{"formula": "Ge2SbAlS5", "sg": "P3m1", "case": "pressure: 1 GPa", "xc": "DFT (LDA)", "atomic volume [Å3/atom]": 19.0}
{"formula": "CsRbSr2Cl6", "sg": "Amm2", "case": "-0.5% biaxial strain in the (001) plane", "xc": "DFT-PBE", "atomic volume [Å3/atom]": 34.3}
{"formula": "CsTlPb2F6", "sg": "R3", "xc": "LAK", "atomic volume [Å3/atom]": 21.1}
{"formula": "alpha-GeTe", "sg": "R3m", "case": "at 1 GPa", "xc": "DFT-PBEsol", "atomic volume [Å3/atom]": 26.6, "experiment": "GeTe (Fm-3m) at ambient pressure: volume 27.27 Å³/atom (diffraction)"}
{"formula": "CuGaS2", "sg": "P63/mmc", "xc": "MS2", "atomic volume [Å3/atom]": 19.3, "experiment": "CuGaS2 (I-42d): volume 18.75 Å³/atom (diffraction)"}
{"formula": "fcc NiH", "xc": "AM05", "atomic volume [Å3/atom]": 6.2}
{"formula": "ordered W0.25Mo0.75Te2", "sg": "Pmm2", "case": "ε_[001] = -1%, uniaxial", "xc": "rev-vdW-DF2", "atomic volume [Å3/atom]": 25.2}
{"formula": "ordered W0.75Mo0.25O3", "sg": "Cm", "case": "ε_[100] = -2.4%, uniaxial", "xc": "PET-OMat-S (machine-learned potential)", "atomic volume [Å3/atom]": 14.3}
{"formula": "AgAsO3", "sg": "C2/c", "xc": "DFT-PBE", "atomic volume [Å3/atom]": 15.9, "experiment": "AgAsO3 (Pca21): volume 13.57 Å³/atom (diffraction)"}
{"formula": "WTiO4", "sg": "Cmmm", "xc": "PET-OMAD-S (machine-learned potential)", "atomic volume [Å3/atom]": 10.7}
{"formula": "Na5Ni9O16", "sg": "P2/m", "xc": "PBE+U", "atomic volume [Å3/atom]": 10.4}
{"formula": "ordered GaP0.5As0.5", "sg": "Cm", "case": "ε_[100] = +3%, uniaxial", "xc": "DFT-PBEsol", "atomic volume [Å3/atom]": 21.7}
{"formula": "ordered In0.75Ga0.25Sb", "sg": "R3m", "xc": "DFT-PBEsol", "atomic volume [Å3/atom]": 33.1}
{"formula": "Hf3NbO8", "sg": "Amm2", "xc": "PET-OMat-S (machine-learned potential)", "atomic volume [Å3/atom]": 11.2}
{"formula": "rock-salt VC", "sg": "Fm-3m", "xc": "PET-OMat-S (machine-learned potential)", "atomic volume [Å3/atom]": 9.0, "experiment": "volume 9.14 Å³/atom (diffraction)"}
{"formula": "Au3Ag4In5", "sg": "P3m1", "case": "biaxially strained by +0.5% in the (0001) plane", "xc": "PBE+D3(BJ)", "atomic volume [Å3/atom]": 20.3}